According to r²SCAN+rVV10, rock-salt LiCl [Fm-3m] has a frequency of the highest optical mode at Γ with LO–TO splitting of 409 cm-1 and a LO(Γ) frequency of 409 cm-1. Experimentally, LiCl (Fm-3m) has a zone-centre LO phonon of 398 cm⁻¹ (NaCl type, infrared reflectivity oscillator fit).

According to DFT (LDA), Mn3Si [Fm-3m] (remark: in its own antiferromagnetic order) has a magnetic moment of 0.00 μB/atom.

At the revPBE level, vanadium(III) chloride [R-3] (remark: it relaxed far from the starting structure) shows a magnetic moment of 0.50 μB/atom.

At the r²SCANh level, 2H-molybdenum diselenide (lattice parameters and atomic positions from r2SCAN+rVV10) shows a computed band gap of 1.45 eV. Experiment gives it a band gap of 1.1 eV (n-type).

At the MACE-MPA-0 (a learned potential that was trained on PBE), at its own relaxed structure and not DFT's level, IrZr [Pm-3m] shows a mean atomic volume of 18.3 Å^3/atom. When IrZr (Pm-3m) is measured, the volume is 18.26 Å³/atom (diffraction).

According to r²SCAN+D3, YNaTe4O10 [P42/nbc] has a cell length a of 8.923 Å and a unit-cell edge length c of 13.367 Å. In the lab, YNaTe4O10 (P42/nbc) shows a = 8.934, c = 13.485 Å (298 K, diffraction).

According to HSEsol, hematite (ferric oxide) has a heat of formation of -1.80 eV/atom. As measured, it has a formation enthalpy of -825.5 kJ/mol (298 K).

At the optB86b-vdW level, eitelite Na2MgC2O6 shows a mean atomic volume of 10.5 Å^3/atom. Experiment gives it a volume of 10.52 Å³/atom (diffraction).

According to LAK, GaMnFe2 [Fm-3m] has a magnetic moment of 2.38 μB/atom.

According to DFT-PBEsol, demicheleite-(Cl) (bismuth sulfochloride) has a cell length a of 7.702 Å and a unit-cell edge length c of 10.059 Å. As measured, it has a = 7.7, b = 4, c = 9.87 Å (diffraction, on the paper's own axes).

At the r²SCAN+D4 level, rhombohedral antimony triiodide shows a heat of formation of -0.37 eV/atom. Experiment gives it a formation enthalpy of -100.4 kJ/mol, or -0.2601 eV/atom (hexagonal, 298 K).

At the PBEsol, Reuss's bound at 300 K, on the crystal relaxed again in that level, CsCl-type ruthenium aluminide shows a B0 of 212 GPa. Experiment gives it a bulk modulus of 208 GPa.